Simulation summary

CdMgS2 (No. 115) was studied in PET-OMat-S (machine-learned potential), where its volume equals 24.6 Å³/atom.
A sheet of BiAs3S6 (P21/m) (1 layer) was studied in r2SCAN+D3(BJ), where its electron affinity equals 4.46 eV.
Within PBEsol, CuPt3 (10-10) (No. 166) (3.9 Å film) is found to have a work function of 5.60 eV.
Within r²SCAN, C_i^0 in Y8GeAs3Te3 (No. 166) (30-atom cell) is found to have a density of states within about 0.4 eV of the Fermi level of 0.311 states/eV per atom.
CdCu2SiSe4 (No. 39) was studied in r²SCAN, where its formation energy equals -0.37 eV/atom.
Within r2SCAN+rVV10, CuMn2As2O8 (001) (No. 2) (6.2 Å film) is found to have a net magnetic moment of 0.85 μB/atom.
TiNb2Si2 (P4/mbm) was studied in r2SCAN+SOC, where its density of states within about 0.4 eV of the Fermi level equals 0.331 states/eV per atom.
AuCuNi2Te8 (No. 12) was studied in LDA, where its density of states within about 0.4 eV of the Fermi level equals 0.551 states/eV per atom.
VAl4O7 (Cmcm) was studied in mBEEF, where its largest spin moment on one atom equals 2.716 μB.
W_Mo (11-fold site) in Al8Mo3 (No. 12) (1 in 9) was studied in HSE06 (remark: doubtful: the average over energy may be far from the value at the Fermi level itself, and can even change the other way), where its density of states within about 0.4 eV of the Fermi level equals 0.079 states/eV per atom.
silicon disulfide (No. 15) was studied in PET-OMat-S+D3(BJ) (machine-learned potential), where its shear modulus (Hill average) equals 12.08 GPa, its Young's modulus (Hill average) equals 29.62 GPa and its Poisson's ratio (Hill average) equals 0.226.
Within r²SCAN, V_In^0 in InRh4TiMg2 (No. 123) (32-atom cell) is found to have a density of states within about 0.4 eV of the Fermi level of 0.382 states/eV per atom.
Within HSE12s, Fe2LaSi (11-20) (No. 160) (3.9 Å film) (remark: doubtful: it includes the strain energy of another functional's geometry) is found to have a surface energy of 1.17 J/m2.
Within PBEsol, V_Ga^0 (next to 1 N) in AlGa5N3P3 (No. 8) (36-atom cell, from the pure elements) is found to have a formation energy of 3.06 eV.
Within r2SCAN+D3(BJ)-ATM+SOC, V_In^0 (site 3 of 3) in InAg2 (No. 187) (48-atom cell, Ag-rich) (remark: doubtful: it includes the strain energy of another functional's geometry) is found to have a formation energy of 0.60 eV.
Within MN15, scheelite-type scandium vanadate (No. 88) is found to have a calculated widest gap near the Fermi level of 6.134 eV and a calculated gap between filled and empty levels of 6.134 eV. Experiment gives ScVO4 (I41/amd) an optical gap of 3.49 eV (77 K, lowest band of the luminescence excitation spectrum).
Within r²SCAN, Ni2YbP2 (No. 139) is found to have a volume of 13.7 Å³/atom.
Within optB88-vdW, Pb_Zr in Ti2ZrN3 (No. 164) (1 in 8) (remark: doubtful: it includes the strain energy of another functional's geometry) is found to have a substitution energy of 7.98 eV.
Within HISS, a (010)-oriented film of SnAg5 (about 9 Å thick ({110} on the underlying cubic axes), with In for the outermost Ag) is found to have a calculated band gap of 0.00 eV.
Within r²SCAN, Cu2Ru10WMo3 (No. 44) is found to have a density of states within about 0.4 eV of the Fermi level of 0.744 states/eV per atom and an energy of mixing from W2Ru5Cu and Mo2Ru5Cu in the Amm2 structure of -0.133 meV/atom.
Within HSE06, Al2In2CaSrTe4Se4 (No. 3) is found to have a mean distance from Te to its 2 nearest neighbours of 2.711 Å and a mean distance from Se to its 2 nearest neighbours of 2.517 Å.
Within HISS, the (100) surface of In2Ga3As2Sb3 (Imm2) (8.6 Å film) (remark: doubtful: it includes the strain energy of another functional's geometry) is found to have a surface energy of 0.56 J/m2.
Within r²SCAN, La5Ru3Al2 (I213) is found to have a lattice constant a of 9.949 Å.
MoNb2HfO6 (No. 146) was studied in PBEsol, where its volume equals 11.5 Å³/atom.
Within optPBE-vdW, Ga_Sb (8-fold site) in TiLa3Sb5 (No. 193) (1 in 20) (remark: doubtful: it includes the strain energy of another functional's geometry) is found to have a substitution energy of 1.09 eV.
V_Ga^0 in GaAg2Ba4 (No. 166) (28-atom cell, from the pure elements) was studied in r²SCAN, where its formation energy equals 0.83 eV.
Ta_Sb^0 in Pd9TaSb2 (No. 123) (24-atom cell) was studied in r2SCAN+SOC, where its density of states within about 0.4 eV of the Fermi level equals 0.508 states/eV per atom.
GaZnRhIr (No. 216) was studied in r2SCAN+SOC, where its calculated band gap equals 0.00 eV.
SnGeSi7C3 (No. 8) was studied in LDA, where its density of states within about 0.4 eV of the Fermi level equals 0.181 states/eV per atom.
Within PBEsol, V_Al^0 (site 5 of 5) in Al5NAs4 (No. 8) (50-atom cell, from the pure elements) is found to have a formation energy of 2.53 eV.
CuLaSrSe3 (010) (No. 11) (8.2 Å film) was studied in r²SCAN, where its ionization energy equals 4.64 eV.
CoV2BaO8 (10-10) (No. 147) (13.4 Å film) was studied in r2SCAN+rVV10 (remark: doubtful), where its ionization energy equals 6.93 eV.